Computed values

lithium tetrathioantimonate (Li3SbS4) in P-43m; LDA; cell volume per atom 26.1 Å³/atom
NaCl-type gallium monotelluride, pressurized to 4 GPa; MACE-MPA-0 (machine-learned potential); cell volume per atom 24.3 Å³/atom; vs experiment: GaTe (C2/m) at ambient pressure: volume = 29.94 Å³/atom (diffraction)